Simulation summary

Task: estimate the r2SCAN result for Sr2Pd2Ge3 [Cmcm].
Answer: formation energy -0.66 eV/atom

Task: estimate the r2SCAN result for intermetallic TiPd₅ [Cmmm, No. 65].
Answer: volume 14.8 Å³/atom

Task: estimate the r2SCAN result for TlMgIO6 [P312].
Answer: electron effective mass 0.24 m_e

Task: estimate the r2SCAN result for La2CoSi3 [Fmmm].
Answer: bulk modulus 89 GPa

Q: What does r2SCAN give for intermetallic Y₃Mg₂Zn₂ [C2/m, No. 12]?
A: The field gradient Vzz (Mg) is -0.37 ×10²¹ V/m², the field gradient's asymmetry (Mg) is 0.97, the quadrupole coupling size (Mg) is 1.76 MHz, the highest NQR line (Mg) is 0.469 MHz, the field gradient Vzz (Zn) is -1.86 ×10²¹ V/m² and the field gradient's asymmetry (Zn) is 0.54.

Q: What does r2SCAN give for Sr2RhCuZn6 [Fm-3m]?
A: The highest NQR line (Zn) is 10.3 MHz.

Task: estimate the r2SCAN+rVV10 result for C₁₈H₁₂ [P2₁/c, No. 14].
Answer: distance to the next valence band 0.02 eV

Q: What does r2SCAN give for Y₅SiS₄ [I4/m, No. 87]?
A: The unscreened plasma energy of free electrons is 4.96 eV, the least unscreened plasma energy over polarisations is 4.74 eV, the lowest plasmon is 1.77 eV, the width of clear window above plasmon is 0.00 eV, the sunlight absorbed by an opaque piece is 47 % and the daylight through a 10 nm film is 62 %.

Task: estimate the r2SCAN+rVV10 result for NaICl₃ [C2/m, No. 12].
Answer: electron mass (at 15° from [10−1]) 0.66 m_e, electron mass (along b) 1.8 m_e and electron mass (at 23° from [101]) 39 m_e

Task: estimate the r2SCAN result for Cs₇Nb(SO₄)₆ [R-3, No. 148].
Answer: volume 19.8 Å³/atom

Task: estimate the r2SCAN result for KNaZnH4 [P21/m].
Answer: distance to the next valence band 0.00 eV

Task: estimate the r2SCAN+rVV10 result for the yttrium scandium telluride Y₂ScTe [Amm2, No. 38].
Answer: volume 27.4 Å³/atom

Q: What does r2SCAN give for PrCr2Al20 [Fd-3m]?
A: The volume is 16.3 Å³/atom.
When it is measured, the volume is 16.61 Å³/atom (298 K, diffraction).

Task: estimate the r2SCAN result for the zinc aluminum selenide ZnAl₂Se₄ [I-4, No. 82].
Answer: electron effective mass 0.23 m_e

Task: estimate the r2SCAN+U result for the barium copper vanadium oxide BaCu₂V₂O₈ [P-1, No. 2].
Answer: energy above hull 16 meV/atom and density 4.87 g/cm³

Q: What does r2SCAN give for the copper platinum oxide Cu₄PtO₅ [P2/m, No. 10]?
A: The gap slope with pressure is 0.5 meV/GPa, the calculated gap slope with log volume is -0.08 eV, the calculated least direct gap slope with log volume is -0.43 eV, the log moment slope with log volume is 0.11 and the hydrostatic bulk modulus is 166 GPa.

Q: What does r2SCAN give for RbCd₃(CO₃)₄ [R32, No. 155]?
A: The calculated whole band gap of the insulating spin is 4.16 eV.

Q: What does HSE06 give for the palladium gold oxide PdAu₂O₄ [P4/ncc, No. 130]?
A: The calculated band gap is 0.00 eV.

Task: estimate the HSE06 result for the magnesium rhodium germanide Mg₅Rh₆Ge [Immm, No. 71].
Answer: calculated band gap 0.00 eV

Q: What does r2SCAN+rVV10 give for the rubidium molybdenum phosphide Rb₆MoP₄ [P6₃mc, No. 186]?
A: The nearest neighbours (Mo–P) is 2.30 Å and the nearest neighbours (Rb–P) is 3.36 Å.

Q: What does r2SCAN+U give for CrVO4-type VPO4 [Cmcm]?
A: The mean Bader charge (V) is 2.04 e, the mean Bader charge (P) is 3.89 e and the mean Bader charge (O) is -1.48 e.

Task: estimate the r2SCAN result for intermetallic Ti₂FeIr₉ [P4/mmm, No. 123] (remark: metallic, and in good metals electrons carry most of the heat).
Answer: bulk over shear modulus 1.79, longitudinal sound speed 5.47 km/s, transverse sound speed 3.09 km/s, mean sound speed 3.44 km/s, Debye temperature 424 K and minimum lattice thermal conductivity 1.1 W/(m K)

Task: estimate the r2SCAN+U+rVV10 result for the strontium lead manganese chloride SrPb₂MnCl₈ [P2/m, No. 10].
Answer: field gradient Vzz (Mn) 0.58 ×10²¹ V/m², field gradient's asymmetry (Mn) 0.50, quadrupole coupling size (Mn) 4.65 MHz and highest NQR line (Mn) 1.34 MHz

Task: estimate the r2SCAN result for CuTiF6 [I4/mmm].
Answer: hole mass (in the ab plane) 8.8 m_e and hole mass (along c) 1.0 m_e

Task: estimate the r2SCAN result for Pr2(CN2)NBr [Cmmm].
Answer: nearest neighbours (C–N) 1.23 Å, nearest neighbours (Pr–N) 2.33 Å and nearest neighbours (Pr–Br) 3.22 Å

Task: estimate the r2SCAN+rVV10 result for C10H14ClN3O2 [Cc].
Answer: electrons per atom (filled shells, C 2p) 2.7, band centre from the valence band top (filled shells, C 2p) -5.22 eV, electrons per atom (filled shells, H 1s) 0.6, band centre from the valence band top (filled shells, H 1s) -6.48 eV, electrons per atom (filled shells, O 2p) 5.0 and band centre from the valence band top (filled shells, O 2p) -4.15 eV

Task: estimate the r2SCAN shifted to the HSE06 gap result for YbB₄O₇ [Pmn2₁, No. 31].
Answer: onset of direct absorption at 1 per μm 5.29 eV, calculated onset above band gap 0.35 eV, onset of direct absorption at 10 per μm 5.75 eV, direct absorption at 589 nm 0.00 per μm and efficiency of an ideal solar cell 0.5 μm thick by direct absorption 0.0 %

Q: What does r2SCAN give for the barium zirconium vanadium oxide BaZrV₂O₈ [C2/m, No. 12]?
A: The field gradient Vzz (Ba) is -13.4 ×10²¹ V/m², the field gradient's asymmetry (Ba) is 0.28, the quadrupole coupling size (Ba) is 76.6 MHz, the highest NQR line (Ba) is 38.8 MHz, the field gradient Vzz (Zr) is -4.87 ×10²¹ V/m² and the field gradient's asymmetry (Zr) is 0.75.

Task: estimate the r2SCAN+rVV10 result for the manganese telluride Mn₉Te₈ [P1, No. 1].
Answer: mean Bader basin volume (Mn) 14.3 Å³ and mean Bader basin volume (Te) 36.3 Å³

Q: What does r2SCAN give for intermetallic SrMg₃ [R-3m, No. 166]?
A: The width of hyperbolic range is 0.00 eV and the mean interband ε2 from 800 to 2500 nm is 37.

Task: estimate the r2SCAN result for CaIr4B4 [P42/n].
Answer: elastic constant (C16) 32.8 GPa

Q: What does r2SCAN give for MnP-type NiSi [Pnma]?
A: The permittivity at 633 nm (ε1) is 7.6 and the permittivity at 633 nm (ε2) is 20.